{"compound": "monoclinic hafnium tin sulfide (HfSnS4)", "space_group": "No. 7", "system": "(010) surface plane, 18.9 Å film", "method": "PBE0@PBE", "calculated energy gap [eV]": 1.9}
{"compound": "rutile SnO2", "space_group": "P42/mnm", "method": "HSE06@PBE", "calculated energy gap [eV]": 2.8, "lab value": "band gap 3.8 eV (rutile, powder, UV-vis-NIR diffuse reflectance)"}
{"compound": "RhPd", "space_group": "P4/mmm", "system": "(110) surface, 11.5 Å film", "method": "revPBE", "calculated energy gap [eV]": 0.0}
{"compound": "cubic beryllium telluride (BeTe)", "space_group": "No. 216", "system": "(110) surface plane, 9.9 Å film", "method": "HSE06@PBE", "calculated energy gap [eV]": 2.2, "lab value": "bulk BeTe (F-43m): band gap 2.8 eV (indirect)"}
{"compound": "orthorhombic tungsten chromium oxide (WCrO6)", "space_group": "No. 25", "method": "PBEsol", "remark": "doubtful", "calculated energy gap [eV]": 0.0}
{"compound": "orthorhombic Li2La2Si2Ge", "space_group": "No. 36", "method": "LAK", "calculated energy gap [eV]": 0.0}
{"compound": "tetragonal ordered CdTe0.5Se0.5", "space_group": "No. 115", "method": "PBEsol", "calculated energy gap [eV]": 0.4}
{"compound": "rhombohedral yttrium aluminum nitride (Y2AlN3)", "space_group": "No. 146", "method": "PBE", "calculated energy gap [eV]": 2.5}
{"compound": "BN", "space_group": "F-43m", "system": "(110) surface, 12.8 Å film", "method": "PBE0@PBE", "calculated energy gap [eV]": 4.7, "lab value": "bulk BN (cubic, F-43m): band gap 6.0 eV (uncertainty 0.5 eV, X-ray emission spectra)"}
{"compound": "InSbSeTe2", "space_group": "R3m", "system": "sheet, 2 layers", "method": "r2SCAN", "calculated energy gap [eV]": 0.3}
{"compound": "trigonal scandium copper gallium oxide (ScCu2GaO4)", "space_group": "No. 164", "system": "(11-20) surface plane, 7.7 Å film", "method": "HSE06", "calculated energy gap [eV]": 2.3}
{"compound": "tetragonal strontium zirconium titanium oxide (Sr2ZrTiO6)", "space_group": "No. 87", "system": "(100) surface plane, 8.4 Å film", "method": "PBE", "calculated energy gap [eV]": 3.0}